DFT results

| formula | symmetry | case | theory | remark | largest local spin magnetic moment μ_spin [μ_B] | experimental value |
|---|---|---|---|---|---|---|
| Cr3MnSi4 | R3 | ε_biax = +0.8% in the (0001) plane | LDA | doubtful | 0.303 | - |
| Ca5HfMn4O15 | R-3m | - | PBE+U | - | 2.940 | - |
| Li2CoCl4 | Cmmm | - | PBEsol+U | - | 2.701 | ordered moment 2.1 μB (for Co, 1.5 K, zero-field neutron powder diffraction) |
| KFeBO3 | P2_12_12_1 | - | PBE+U | - | 3.730 | - |
| HfTi2VO8 | P2 | - | WC | - | 0.909 | - |
| RbMnTa2O7 | Pmc2_1 | - | PBE+U | - | 4.080 | - |
| Ti3VO8 | Cm | - | PBEsol | - | 0.614 | - |
| Sr4TiCr2O10 | Imm2 | - | PBE+U | - | 2.040 | - |
| ZrVO4 | Pmc21 | spins ferromagnetic | rev-vdW-DF2+U | - | 1.051 | - |
| Mn2BiGaO5 | P6_3/mmc | - | r2SCAN | - | 4.500 | - |
| HfZrVN3 | I4mm | - | r2SCAN | doubtful | 1.998 | - |
| Eu3Co11C4 | P6/mmm | - | PBE+U | - | 6.740 | - |
| SrMnSbF | P4/nmm | - | RPBE | - | 3.498 | - |
| FeHg2Ga | P4_2/mnm | - | PBE | - | 1.880 | - |
| SrMn3Pt4O12 | Im-3 | - | r2SCAN | - | 4.200 | - |
| CdMnZnS3 | Imm2 | - | AM05 | not the ground state | 4.046 | - |
| Na6MnTe4 | P6_3mc | (0001)-layered antiferromagnetic order | SCAN | - | 4.188 | - |
| MnV2O6 | C2/m | at p = 16 GPa | LDA | - | 3.646 | - |
| Mn4Sn2O9F2 | C2/m | - | r2SCAN | - | 3.020 | - |
| YLu3Fe4O12 | Pm | - | r2SCAN | - | 4.010 | - |
| LiVTe3O12 | P2 | - | r2SCAN | - | 0.000 | - |
| ordered MnSe0.5Te0.5 | Cm | ε_biax = +2% in the (010) plane | HSEsol | - | 4.396 | - |
| cubic perovskite KMnF3 | - | - | WC | - | 4.384 | ordered moment 5 μB (perovskite, for Mn) |
| Sc2TiFe2Ge3 | Cmcm | - | PBE | - | 0.010 | - |